{"formula": "Ag2VI3O11", "sg": "Pbca, #61", "xc": "PBE+D3", "cell volume per atom [Å³ per atom]": 14.3}
{"formula": "BiCdO2Cl", "sg": "P2_1/m, #11", "xc": "DFT (PBE)", "E_f [eV per atom]": -1.21}
{"formula": "GdFeO3", "sg": "Pnma, #62", "xc": "r²SCAN+D3", "remark": "the highest of several in any direction; with HSE06's ε∞", "ωLO(q → 0) [1/cm]": 673}
{"formula": "YNiAl2", "sg": "Cmcm", "xc": "PBE+D3", "E_f [eV per atom]": -0.66}
{"formula": "chalcopyrite LiGaTe2", "sg": "I-42d, #122", "xc": "r²SCAN+D4", "E_f [eV per atom]": -0.73}
{"formula": "delta-TaN", "xc": "r²SCAN+rVV10", "cell volume per atom [Å³ per atom]": 10.6, "observed": "TaN (P6/mmm): volume = 11.28 Å³/atom (diffraction)"}
{"formula": "KNb3O8", "sg": "Cmcm, #63", "case": "on the r2SCAN structure", "xc": "DD-r²SCANH with spin-orbit coupling", "calculated smallest direct band-gap energy Eg,dir [eV]": 5.42}
{"formula": "γ-Ni31Si12", "xc": "PBE0", "C33 [GPa]": 298, "C44 [GPa]": 58.1, "C66 [GPa]": 66.5}
{"formula": "CeSi", "sg": "Pnma", "xc": "revPBE", "m_spin(Ce) [Bohr magnetons]": 0.73}
{"formula": "NiWO4", "sg": "P2/c, #13", "xc": "HSE06+D3", "remark": "D3 may have made this false; without LO-TO splitting", "highest Γ-point phonon frequency [1/cm]": 927, "observed": "highest zone-centre phonon = 887 cm⁻¹ (powder, Raman scattering)"}
{"formula": "Ni2MnGa", "sg": "Fm-3m, #225", "xc": "vdW-DF3-opt2", "E_f [eV per atom]": -0.26, "observed": "formation enthalpy = -119.2 kJ/mol (298 K, direct reaction calorimetry)"}
{"formula": "Cu12Sb4S13 tetrahedrite", "xc": "optB86b-vdW", "magnetic moment [μ_B/atom]": 0.00}
{"formula": "CsBi4Te6", "sg": "C2/m, #12", "xc": "MS2", "E_f [eV per atom]": -0.37}
{"formula": "cubic BaSnO3", "xc": "RPBE", "aggregate shear modulus [GPa]": 82.6, "orientation-averaged Young's modulus [GPa]": 202, "isotropic transverse contraction ratio": 0.222, "C11 [GPa]": 226, "C12 [GPa]": 68.7, "C13 [GPa]": 68.7, "observed": "shear modulus = 99.9 GPa (polycrystal, 95% dense, ultrasonic pulse-echo), Young's modulus = 244 GPa (cubic, ceramic, 298 K, about 95% dense), Poisson's ratio = 0.221 (polycrystal, 95% dense, ultrasonic pulse-echo)"}
{"formula": "SbTeI", "sg": "C2/m, #12", "xc": "r²SCANh", "E_f [eV per atom]": -0.27, "observed": "formation enthalpy = -55.9 kJ/mol (at 298 K, by electromotive force measurements)"}
{"formula": "Na2Ti6O13", "sg": "C2/m, #12", "xc": "LAK", "cell length a [Å]": 15.179, "b-axis length [Å]": 3.733, "c-axis length [Å]": 9.274, "β [deg]": 98.74}